Th2O3Te (space group P4/nmm, No. 129) was studied in r²SCAN+rVV10, where its density equals 9.36 g/cm³, its energy above competing phases equals 8 meV/atom and its cohesive energy equals 7.54 eV/atom.
Within r²SCAN+rVV10, CsZr4N5 (space group R-3m, No. 166) is found to have a volume of 14.1 Å³/atom.
β-iron monoboride (space group Pnma, No. 62) was studied in DFT-r2SCAN, where its bulk modulus equals 238 GPa. Measurements on it find a bulk modulus of 248 GPa (powder, X-ray diffraction in a diamond anvil cell to 24 GPa).
Within DFT-r2SCAN, Zr8C5O4 (space group C2/m) is found to have a volume of 13.1 Å³/atom.
Within DFT-r2SCAN, the (01-12) surface of InAl3O6 (space group R3) is found to have a surface energy of 1.69 J/m2.
La15AgCu16O48 (space group R32) was studied in r²SCAN+U, where its density equals 7.18 g/cm³, its energy above competing phases equals 46 meV/atom and its states at Fermi level equals 0.29 per eV per atom.
Within DFT-HSE06, Ca3UO4(CO3)2 (space group P21/c) is found to have a theoretical least direct gap of 3.91 eV, a density of 4.57 g/cm³ and an energy above competing phases of 26 meV/atom.
Within the study of adsorption in HSE06 (starting from r²SCAN's structures), the (111) face of NiBeP (space group F-43m, No. 216) is found to have an adsorption energy of Cl by HSE06 of -1.15 eV, an adsorption energy of OH by HSE06 of -0.63 eV and an adsorption energy of Cl less that of OH by HSE06 of -0.52 eV.
Within DFT-HSE06, Ba3Hf2O7 (space group I4/mmm, No. 139) is found to have a theoretical least direct gap of 5.28 eV, a theoretical band gap with spin-orbit coupling of 5.16 eV, a density of 7.72 g/cm³ and an energy above competing phases of -1 meV/atom.
Within DFT-r2SCAN, LiSrBiMoO6 (space group P2_1/m, No. 11) is found to have a depth of the self-trapped electron's level of 2.27 eV, an electron self-trapping energy of 1.04 eV and a self-trapping energy of an electron on a metal or metalloid of 1.04 eV.
Within r²SCAN+rVV10, Sc13Hf15N29 (space group P1, No. 1) is found to have a volume of 11.5 Å³/atom.
Within DFT-r2SCAN, the (10-10) face of Al4TaN5 (space group P3m1, No. 156) (remark: may be polar) is found to have a surface energy of 2.35 J/m2.
Fe3Zn (space group P4_2/mcm, No. 132) was studied in DFT-r2SCAN, where its formation energy equals 0.01 eV/atom.
Within DFT-HSE06, Ag3VS4 (space group P-43m, No. 215) is found to have a theoretical band gap of 1.75 eV.
Within DFT-r2SCAN, AlSi23C23N (space group P3m1, No. 156) is found to have a volume of 10.3 Å³/atom.
BiCu23GaAs6PS32 (space group Cm, No. 8) was studied in r²SCANh, where its volume equals 18.4 Å³/atom.
Within DFT-r2SCAN, YCr4C4 (space group P4_2/nmc, No. 137) is found to have a largest atomic moment of 2.16 μB, a magnetisation of 0.00 T, a size of the spin polarisation at Fermi level of 0.00 % and a lead of parallel spins over the best other order of -159 meV per magnetic atom.
Within DFT-r2SCAN, the (3-1-24) surface of Y13HfGe7Se7 (space group R3) (remark: on the first side of (3−1−24), next to Ge and Hf) is found to have a barrier to splitting adsorbed H2 in r2SCAN of 0.27 eV, a transition-state energy for splitting H2 in r2SCAN of -0.08 eV and an energy of H2's fragments side by side in r2SCAN of -0.15 eV.
Within DFT-r2SCAN, La3AlSe6 (space group Cmc2_1, No. 36) is found to have a formation energy of -2.03 eV/atom.
Within r²SCAN+rVV10, PrC12Br2 (space group Immm) is found to have a volume of 14.1 Å³/atom.
Within r²SCAN+rVV10, the (01-11) face of Li12Pt9Al26Si (space group P-3m1, No. 164) is found to have a surface energy of 1.20 J/m2.
Within DFT-r2SCAN, LaPaAl8C8 (space group P-1, No. 2) is found to have a density of 5.08 g/cm³, an energy above competing phases of 25 meV/atom and a cohesive energy of 5.84 eV/atom.
Within the study of adsorption in HSE06+D4 (starting from r²SCAN's structures), the (100) face of LiCu3ZnSi2S7 (space group P1, No. 1) is found to have an adsorption energy of H by HSE06+D4 of 1.25 eV.
The (010) face of Sr4NiOsO8 (space group Cmmm, No. 65) was studied in RPBE, where its adsorption energy of OH by RPBE equals 0.43 eV.
The (21-30) face of Mn2Ni3Ga (space group P6_3/mmc, No. 194) was studied in DFT-r2SCAN, where its work function equals 4.13 eV.
Within DFT-r2SCAN, Rh2HfGe (space group I4/mmm, No. 139) is found to have a magnetic moment of 0.00 μB/atom.
Within DFT-r2SCAN, the (010) face of Y5GaSiS3 (space group Cm, No. 8) is found to have an adsorption energy of H by r2SCAN of -0.63 eV.
mullite-type Bi2Ga4O9 was studied in DFT-r2SCAN, where its magnetic moment equals 0.00 μB/atom.
Y15Ge32 (space group P321, No. 150) was studied in DFT-r2SCAN, where its magnetic moment equals 0.00 μB/atom.
The (201) face of Ti5Si4 (space group P4_12_12, No. 92) was studied in DFT-r2SCAN, where its work function equals 4.19 eV.
HgSb2 (space group P-3m1, No. 164) was studied in r²SCAN+rVV10, where its shear modulus equals 17 GPa and its Young's modulus equals 43 GPa.
Ca5Pt2 (space group R-3m, No. 166) was studied in DFT-r2SCAN, where its bulk modulus equals 23 GPa.